vdW-DF3-opt1 gives GaBNP [Pmc21] a calculated band gap of 0.41 eV. LDA gives Au4MnCu [P2/m] a magnetic moment of 0.69 μB per atom. LDA gives Na2AgTlBr6 [R3] a formation energy of -1.13 eV per atom. r²SCAN predicts that SrPtSn2Si [I4mm] has a density of states within about 0.2 eV of the Fermi level of 0.261 states/eV per atom. GGA-PBEsol gives InAl4P3As2 [R3m] (pressurized to 1.5 GPa) a static dielectric constant of 11.4. MACE-MPA-0 (machine-learned potential) predicts that Ca2PtO4 [Pbam] has a shear modulus (Hill average) of 50.67 GPa, a Young's modulus (Hill average) of 131.8 GPa, a Poisson's ratio (Hill average) of 0.301, a longitudinal speed of sound in a polycrystal of 5.332 km/s, a transverse speed of sound in a polycrystal of 2.846 km/s and an elastic Debye temperature of 404.0 K. HISS predicts that SrCa5O6 [C2/m] has a calculated band gap of 6.05 eV. PET-OMat-S+D3(BJ) (machine-learned potential) gives Sn2Cd2ZnTe5 [R3m] (remark: without LO-TO splitting) a highest zone-center phonon of 163 cm⁻¹. r²SCAN predicts that MgZn5S2Se2Te2 [C2] has a formation energy of -0.87 eV per atom. TPSS predicts that Sr2AgCd [Amm2] has a density of states within about 0.2 eV of the Fermi level of 0.701 states/eV per atom and a mean Fermi velocity of 4.398 10⁵ m/s. PBEsol+DMFT predicts that HfNb2MoO6 [R3] has a largest lasting moment of a d shell in the paramagnet of 1.465 μB and a largest instantaneous moment of a d shell of 1.961 μB. GGA-PBEsol gives Sn5SSe2Te2 [R3m] (remark: without LO-TO splitting) a highest zone-center phonon of 193 cm⁻¹. vdW-DF2 gives MgHgGe2As4 [I-4] a volume of 28.7 Å³ per atom. DD-r²SCANH+SOC gives BiAlF6 [R-3] (pressurized to 16 GPa) a calculated smallest direct gap of 8.123 eV. HSE06 predicts that Ba3Sr3S2Se4 [C2] has a calculated smallest direct gap of 3.277 eV. HISS predicts that Co2AlSi [Fm-3m] has a volume of 10.7 Å³ per atom. GGA-PBEsol gives Hf2Mn [I4/mmm] (remark: without LO-TO splitting) a highest zone-center phonon of 187 cm⁻¹. PET-MAD-S 1.6 (machine-learned potential) gives CuPt-ordered Ga2AsSb (+1.5% (0001) biaxial strain) an energy relative to the unstrained cell of 4.401 meV/atom and a mean in-plane stress, positive in tension of 1.779 GPa. PET-OMat-S (machine-learned potential) gives LiSrAs [P-6m2] a formation energy of -0.94 eV per atom. r²SCAN predicts that LaNi4Zn2 [I4/mmm] has a lattice constant a of 6.253 Å, a lattice constant c of 5.065 Å, a density of 8.460 g/cm³ and a mean distance to the nearest neighbour of 2.485 Å. GGA-PBEsol predicts that Ba2MgF6 [I4/mmm] (+1.5% biaxial strain in the (001) plane) has an energy relative to the unstrained cell of 2.283 meV/atom and a mean in-plane stress, positive in tension of 1.615 GPa. LDA gives Ni3Sn [I4/mmm] a density of states within about 0.2 eV of the Fermi level of 0.632 states/eV per atom and a mean Fermi velocity of 4.050 10⁵ m/s. LDA predicts that AgCaCoH6 [F-43m] has a lowest optical phonon at the zone centre (negative if imaginary) of -111.1 cm⁻¹, a mean electronic relative permittivity of 6.527, a long-wavelength refractive index (mean over directions) of 2.555 and a birefringence (extraordinary less ordinary index) of 0.000. AM05 predicts that RbMgBiBr6 [P312] (remark: doubtful: it relaxed to a cell whose proportions differ from the given one's by over 8%) has a hole mass (harmonic mean over directions) of 2.190 m_e. HSE06 gives hexagonal ZrO [P-62m] (remark: without LO-TO splitting) a highest zone-center phonon of 536 cm⁻¹. r²SCAN+D3(BJ) predicts that 4H-SnS2 (+4.5% (0001) biaxial strain) has a calculated band gap of 1.09 eV. As measured, unstrained SnS2 (4-layer polytype, P63mc) has a band gap of 2.22 eV (optical absorption). GGA-PBEsol predicts that Au4Al3 [I4/mmm] (applied [110]–[001] shear of +1.8%) has a density of states within about 0.2 eV of the Fermi level of 0.152 states/eV per atom, an energy relative to the unstrained cell of 0.754 meV/atom and a shear stress of 0.839 GPa. GGA-PBEsol predicts that Sc3C2 [R-3c] has a lowest optical phonon at the zone centre (negative if imaginary) of 45.28 cm⁻¹. optB88-vdW predicts that HfZrTiTeSe5 [P1] (remark: doubtful: it includes the strain energy of another functional's geometry) has a formation energy of -1.22 eV per atom. GGA-PBEsol predicts that BaZn2SiGe [Imm2] has a formation energy of -0.31 eV per atom. LDA gives VZr2Se3S3 [P1] a magnetic moment of 0.11 μB per atom. LDA predicts that CaAg2S2 [P-3m1] has an elastic Debye temperature of 300.4 K.